At the rev-vdW-DF2 level, GeBi₂In₂S₇ (P3̄m1, no. 164) shows an average electron effective mass of 0.28 m0.
According to PBEsol, TaZr₂WSi₄ (Pmmm, no. 47) has a cell volume per atom of 16.1 Å³ per atom.
According to MACE-MPA-0 (machine-learned potential), LiNbO3-type magnesium metasilicate (-2.4% biaxial strain in the (0001) plane) has an E_strain of 17.67 meV atom⁻¹ and a ⟨σ∥⟩ (tension positive) of -14.09 GPa.
At the GW (G0W0 from PBE) level, ordered Cd₀.₅Hg₀.₅S (P4̄m2, no. 115) (-2.25% biaxial strain in the (001) plane) shows a calculated direct gap Eg,dir of 0.691 eV.
According to r2SCAN, AlNiIrCu (R3m, no. 160) has a mean density of states in a window of roughly ±0.2 eV centred on EF of 0.695 states/eV per atom.
According to GW (G0W0 from PBE), anatase TiO2 (I41/amd) has a calculated VBM–CBM gap of 3.58 eV. When TiO2 (I41/amd) is measured, the band gap is 3.2 eV (anatase).
At the PBE+U level, NiScF₅ (Cmcm, no. 63) shows a largest local spin magnetic moment μ_spin of 1.860 μ_B.
According to r2SCAN, a sheet of Sb2O3 has an IP of 5.93 eV.
At the PBEsol level, Al₂CuO₂S₂ (Imma, no. 74) shows a mean density of states in a window of roughly ±0.4 eV centred on EF of 0.273 states/eV per atom.
At the r2SCAN level, zinc-blende cadmium telluride (F4̄3m, no. 216) (+1.2% uniaxial strain along [110]) shows a crystallographic density Dx of 5.631 g/cm3, a ⟨dNN⟩ of 2.841 Å, a minimum distance from Cd to its nearest neighbors of 2.841 Å, a longest center-to-vertex distance in the Cd coordination polyhedron of 2.846 Å and an average Poisson strain of -0.407 %. Experiment gives unstrained CdTe (F-43m) a density of 5.85 g/cm³ (polycrystal, hot-pressed).
According to PBE, β-germanium(IV) nitride (P6₃/m, no. 176) (-1% biaxial strain in the (0001) plane) has a lattice parameter a of 8.076 Å, a c-axis length of 3.139 Å, a crystallographic density Dx of 5.131 g/cm3, a ⟨dNN⟩ of 1.851 Å, a minimum distance from N to its nearest neighbors of 1.846 Å and a longest center-to-vertex distance in the N coordination polyhedron of 1.860 Å. As measured, unstrained Ge3N4 (hexagonal) has a density of 5.25 g/cm³ (powder, 298 K). As measured, unstrained Ge3N4 (β, P63/m) has a = 8.038, c = 3.074 Å.
According to PET-OMat-S (machine-learned potential), InGaN2 (R-3m) has a ΔEf of 0.16 eV/atom.
At the PBEsol level, Heusler Ni2MgIn (Fm-3m) shows a mean density of states in a window of roughly ±0.2 eV centred on EF of 0.587 states/eV per atom, a ⟨vF⟩ of 5.825 10⁵ m/s, an isotropic shear modulus μ (Hill approximation) of 42.70 GPa, a Young's modulus (Voigt–Reuss–Hill average) of 114.7 GPa, an elastic modulus C11 of 139.8 GPa and an elastic modulus C12 of 113.1 GPa.
At the r2SCAN level, TaK₂SbO₆ (P4/mmm, no. 123) (+1% uniaxial strain along [110]) shows an average electron effective mass of 0.25 m0.
According to PBEsol, BiSnFeSr (I4/mmm, no. 139) (on the lattice of SrFePbBi) has a ⟨dNN⟩ of 2.966 Å and a Sn-site bond length averaged over the 4 nearest neighbours of 3.146 Å.
According to SevenNet-l3i5 (machine-learned potential), MoCrN₂ (Cm, no. 8) (+1.2% biaxial strain in the (100) plane) has a cell volume per atom of 9.4 Å³ per atom.
According to PBEsol, zeta-Zn₁₃Co has a Co-site bond length averaged over the 12 nearest neighbours of 2.539 Å.
At the WC level, 2H-SiC (P63mc) (started as wurtzite) (remark: doubtful: it includes the strain energy of another functional's geometry) shows a relative total energy (R3m phase taken as zero) of 3.16 meV atom⁻¹.
At the PBEsol level, MnFe2Ni3 (P4/mmm) shows a ΔEf of -0.02 eV/atom.
According to PET-OMat-S (machine-learned potential), HfTi2ZrN4 (P2/m) has a cell volume per atom of 10.8 Å³ per atom.
According to LDA (VWN), GaBSb₂ (R3m, no. 160) (on the lattice of InBSb2) has a calculated VBM–CBM gap of 0.00 eV.
According to PBE0@PBE, MgO (Fm-3m) (at 3 GPa) has a calculated VBM–CBM gap of 7.50 eV. Experiment gives MgO (rock-salt, Fm-3m) at ambient pressure a band gap of 7.8 eV (approximate).
At the PBEsol level, Zr₅CN₄ (R3̄m, no. 166) (at 2 GPa) shows a cell volume per atom of 11.9 Å³ per atom.
According to PBEsol, a sheet of CrTaS4 (remark: not the ground state) has a magnetization M of 0.44 μB/atom.